{"compound": "BaTaNO2", "space_group": "P4mm", "method": "r²SCAN", "remark": "doubtful: two programs disagree under PBEsol", "computed energy band gap [eV]": 1.7, "lab value": "BaTaNO2 (Pm-3m): optical gap = 1.9 eV (powder, optical absorption edge)"}
{"compound": "Na2ZrF6", "space_group": "P-62m", "method": "BLYP", "heat of formation [eV/atom]": -3.5}
{"compound": "In3BP4", "space_group": "P-4m2", "method": "GGA-PBEsol", "C33 [GPa]": 132.6, "C44 [GPa]": 46.14, "Poisson's ratio (Voigt–Reuss–Hill average)": 0.299, "empirically estimated Vickers hardness [GPa]": 5.559, "longitudinal sound velocity v_l (polycrystalline) [km s⁻¹]": 5.251, "transverse wave speed c_T in a polycrystalline solid [km s⁻¹]": 2.812}
{"compound": "Na3TaSe2S2", "space_group": "Fmm2", "method": "HISS", "remark": "doubtful", "hole effective mass m_h* harmonically averaged over directions [m_0]": 1.682}
{"compound": "SbAuNiSn", "space_group": "P3m1", "method": "WC", "heat of formation [eV/atom]": -0.1}
{"compound": "Ag3CuAl2", "space_group": "Pm", "method": "HSE", "electronic density of states near the Fermi level (within about 0.2 eV) [states/eV per atom]": 0.191}
{"compound": "Sn2PtSe6", "space_group": "P-31m", "method": "GLLB-SC", "hole effective mass m_h* harmonically averaged over directions [m_0]": 0.397}
{"compound": "ordered Al0.5In0.25Ga0.25P0.25Sb0.75", "space_group": "Amm2", "method": "r²SCAN", "maximum phonon frequency at Γ (simulation cell) [cm^-1]": 355.0, "enthalpy of mixing ΔH_mix from the Amm2 end members In3GaPSb3 and Al3GaPSb3 [meV atom⁻¹]": 21.99}
{"compound": "PtAuAg2", "space_group": "P4mm", "method": "MACE-MPA-0 (machine-learned potential)", "volume per atom [Å³/atom]": 17}
{"compound": "Rh5Cd", "space_group": "P4/mmm", "system": "uniaxially strained by +1.2% along [110]", "method": "GGA-PBEsol", "electronic density of states near the Fermi level (within about 0.2 eV) [states/eV per atom]": 1.299, "E(ε) − E(0) [meV atom⁻¹]": 1.716, "uniaxial stress (+ tensile, − compressive) [GPa]": 3.091}
{"compound": "SnGe6C", "space_group": "P3m1", "system": "+0.75% uniaxial strain along [0001]", "method": "LDA", "volume per atom [Å³/atom]": 21}
{"compound": "ScBiO3", "space_group": "Cc", "system": "-1.5% biaxial strain parallel to (100)", "method": "PET-OMat-S (machine-learned potential)", "E(ε) − E(0) [meV atom⁻¹]": 3.427, "⟨σ_∥⟩ (tension positive) [GPa]": -2.689}
{"compound": "ordered SrAg3Al1.5Ga0.5", "space_group": "P-6m2", "method": "MACE-MPA-0 (machine-learned potential)", "bulk modulus B [GPa]": 54}
{"compound": "Cs2TiI2Br4", "space_group": "I4/mmm", "method": "DD-RSH-CAM+SOC", "computed energy band gap [eV]": 3.3, "lab value": "Cs2TiI2Br4 (alloy, Fm-3m): optical gap = 1.13 eV (indirect optical onset)"}
{"compound": "ordered Sn0.4Si0.6", "space_group": "Cm", "method": "vdW-DF2", "remark": "doubtful", "electronic density of states near the Fermi level (within about 0.2 eV) [states/eV per atom]": 0.065}
{"compound": "Ti4AlAsN2", "space_group": "P-6m2", "method": "PET-MAD-S 1.6 (machine-learned potential)", "heat of formation [eV/atom]": -1.4}
{"compound": "ordered ZnS0.75Se0.25", "space_group": "I4/mmm", "method": "r²SCAN+SOC", "electronic density of states near the Fermi level (within about 0.2 eV) [states/eV per atom]": 0.170}
{"compound": "HfIr5Al4", "space_group": "P4/mmm", "method": "HSE", "computed energy band gap [eV]": 0.0}
{"compound": "Ti2CoAl3", "space_group": "P4/mmm", "method": "GGA-PBEsol", "volume per atom [Å³/atom]": 14}
{"compound": "TiRuNiAl", "space_group": "F-43m", "method": "optPBE-vdW", "bulk modulus B [GPa]": 182}
{"compound": "WNbCSi", "space_group": "Pmm2", "method": "GGA-PBEsol", "volume per atom [Å³/atom]": 13}
{"compound": "AgIn", "space_group": "C2/m", "method": "GGA-PBEsol", "lattice constant a [Å]": 5.079, "b lattice parameter [Å]": 3.489, "c-axis lattice parameter [Å]": 4.848, "D_calc [g/cc]": 9.155, "average nearest-neighbor distance ⟨d_NN⟩ [Å]": 2.852, "lattice angle β of the conventional cell [deg]": 109.9}
{"compound": "Sn3S5Se", "space_group": "Cm", "method": "HSE06+D3(BJ)", "remark": "without LO-TO splitting", "highest Γ-point phonon frequency [cm^-1]": 347}
{"compound": "Hf2TiAlC4", "space_group": "Pmmm", "method": "r²SCAN+SOC", "heat of formation [eV/atom]": -0.6}